compound & space group & case & expt. & theory & remark & result \\
\hline
Cu$_{5}$CsSe$_{3}$ & #51 & (100) surface, 14.9 Å thick film & bulk Cu5CsSe3 (Pmma): band gap 1.4 eV (optical absorption) & DFT (PBEsol) & - & theoretical band gap 0.00 eV \\
Ti6C5F & C2/m & N substituting for C (site 2 of 3), 1 in 20 & - & DFT-LDA & doubtful: it includes the strain energy of another functional's geometry & substitution energy -2.71 eV \\
LiO$_{2}$Cl & #138 & - & volume 14.35 Å³/atom (293 K, diffraction) & rev-vdW-DF2 & - & volume 14.0 Å³/atom \\
Yb7Au3 & P63mc & - & - & r2SCAN meta-GGA & doubtful & density of states within about 0.4 eV of the Fermi level 6.514 states/eV per atom \\
fergusonite NbYO$_{4}$ & #15 & substitutional Ca on the Nb site, 1 of 8 replaced & - & r2SCAN meta-GGA & - & lattice constant a 7.165 Å; lattice constant b 11.03 Å; lattice constant c 5.160 Å; mean distance from the doped site to its 4 nearest neighbours 2.231 Å; change in volume per atom 1.903 % \\
Ni$_{2}$Se$_{3}$ & #167 & (0001) surface, 7.8 Å thick film & - & DFT (PBEsol) & - & surface energy 0.28 J/m2 \\
AlNb$_{4}$B & #124 & (101) surface, 7.7 Å thick film & - & DFT (PBEsol) & - & density of states within about 0.2 eV of the Fermi level 0.785 states/eV per atom \\
AlGa$_{5}$P$_{5}$Sb & #25 & neutral Ga antisite on the P site (site 2 of 5), periodic cell with 24 atoms & - & OFR2 & doubtful & net spin moment of the cell 0.346 μB; largest spin moment on one atom 0.070 μB \\
Al$_{2}$In$_{3}$P$_{3}$Sb$_{2}$ & #8 & substitutional Si on the P site (site 3 of 3), 1 of 9 replaced & - & PET-OMAD-S+D3(BJ) (machine-learned potential) & - & substitution energy 1.46 eV \\
Li5CuO4 & P-1 & - & - & HSE06 hybrid DFT & - & volume 8.8 Å³/atom \\
Mn7CdO12 & Im-3 & neutral Mn vacancy (6-fold site), 40-atom cell & - & DFT (PBEsol) & - & density of states within about 0.4 eV of the Fermi level 0.218 states/eV per atom; spin polarisation near the Fermi level 45.97 %; net spin moment of the cell 46.99 μB; largest spin moment on one atom 3.288 μB \\
Ta$_{2}$O$_{5}$ & #65 & substitutional Re on the Ta site, 1 of 8 replaced & undoped Ta2O5 (phase not stated): band gap 3.9 eV & HSE06 hybrid DFT & doubtful: the moment doesn't fit the electron count, so bands are partly filled on this k-mesh & theoretical widest gap near the Fermi level 1.003 eV; theoretical gap between filled and empty levels 0.000 eV; net spin moment of the cell 1.5 μB; largest spin moment on one atom 0.793 μB \\